Computed values

r²SCAN predicts that LaRhZn$_{2}$ (No. 59) has a plasma energy ħω_p of 3.61 eV, a v$_{F}$,rms of 4.85 ×10⁵ m/s, a ρλ of 20.3 ×10⁻¹⁶ Ω m², a smallest principal plasma frequency of 2.54 eV, a largest principal value of ω$_{p}$ of 4.60 eV and a ρλ product along the best axis of 13.5 ×10⁻¹⁶ Ω m².

r2SCAN+rVV10 shifted to the HSE06 gap predicts that SrLa$_{2}$Te$_{4}$ (No. 63) has a static refractive index n(0) of 2.70, an optical permittivity ε$_{opt}$ of 7.27, a real refractive index (589 nm) of 3.14, a long-wavelength Δn of 0.031, a birefringence (λ = 589 nm) of 0.107 and an E$_{onset}$ (direct absorption, α = 1/μm) of 1.93 eV.

r2SCAN+rVV10 predicts that TlInICl (R3m) has a thallium 6s occupation number per atom of 1.9, a Tl 6s-band center vs. VBM (occupied states) of -4.92 eV, a thallium 6p occupation number per atom of 0.9, an indium 5s occupation number per atom of 1.9, an In 5s-band center vs. VBM (occupied states) of -2.99 eV and an indium 5p occupation number per atom of 0.9.

r²SCAN predicts that Ce$_{2}$CdN$_{2}$Te$_{2}$ (No. 137) has an electron band mass of 14.00 m₀.

r2SCAN+U shifted to the HSE06 gap predicts that NiPuF6 (R-3) has a static refractive index n(0) of 1.57, an optical permittivity ε$_{opt}$ of 2.47, a real refractive index (589 nm) of 1.59, a long-wavelength Δn of 0.042, a birefringence (λ = 589 nm) of 0.046 and an Abbe number V$_{d}$ of 47.

r2SCAN+rVV10 gives RbCd$_{2}$Cl$_{5}$ (No. 63) a c-axis electron effective mass of 0.42 m₀, an electron effective mass along a of 0.43 m₀ and an electron effective mass along b of 0.59 m₀.

r²SCAN gives MgIr$_{2}$Zn (No. 12) a N(E$_{F}$) including spin-orbit coupling of 0.43 per eV per atom and an E$_{coh}$ (SOC) of 4.24 eV per atom.

r2SCAN+rVV10 predicts that Sr$_{8}$As$_{5}$Te (No. 82) has a N(E$_{F}$) including spin-orbit coupling of 0.51 per eV per atom.

r²SCAN gives Pt$_{8}$Ge$_{2}$B (No. 12) an average Pt Bader charge of -0.28 e, an average Ge Bader charge of 0.86 e and an average B Bader charge of 0.52 e.

r²SCAN predicts that Rh$_{2}$NiAl (No. 123) has a reflectance at 450 nm of 58 %, a reflectance at 550 nm of 61 %, a reflectance at 633 nm of 62 % and a reflectance at 650 nm of 62 %.

r2SCAN+rVV10 predicts that orthorhombic La₃AgN (Cmcm, no. 63) has a shear modulus G of 15.8 GPa, an E of 43.3 GPa, a lateral contraction ratio ν of 0.37, a D$_{calc}$ of 6.93 g/cm³, a B of 56.3 GPa and an elastic anisotropy index Aᵁ of 0.53.

HSE06 predicts that monoclinic lanthanum nickel manganite has a computed bandgap of 2.69 eV. When La2NiMnO6 (P21/c) is measured, the band gap is 1.42 eV (monoclinic B-site ordered double perovskite, ceramic, UV-visible absorption).